DFT results

According to PET-OMat-S (machine-learned potential), CsMnOSe (P4/nmm, tetragonal) (remark: not the ground state) has a volume of 27.4 Å³/atom.
At the r²SCAN level, Ge₃Si₂ (Imma, orthorhombic) shows a volume of 21.6 Å³/atom.
According to LDA, stannite-type Cu₂ZnGeSe₄ has a volume of 20.9 Å³/atom. Experiment gives it a volume of 21.73 Å³/atom (diffraction).
At the r²SCAN level, Ag₂ZnSiO₄ (Pc, monoclinic) (+1% equibiaxial strain in (010)) shows a volume of 13.1 Å³/atom. When unstrained Ag2ZnSiO4 (Pc) is measured, the volume is 12.98 Å³/atom (diffraction).
According to MACE-MPA-0 (machine-learned potential), Zr₃PtPdNiAl₃ (P6̄2m, hexagonal) has a volume of 17.3 Å³/atom.
According to MACE-MPA-0 (machine-learned potential), Sc2Cr2CSi2 (C2/m) (at 8 GPa) has a volume of 13.6 Å³/atom.
According to rev-vdW-DF2, SiSSe (Pm, monoclinic) has a volume of 23.0 Å³/atom.
At the PET-OMat-S (machine-learned potential) level, Zr₃In₂Ga (P4/mmm, tetragonal) (ε_[100] = -0.75%, uniaxial) shows a volume of 21.0 Å³/atom.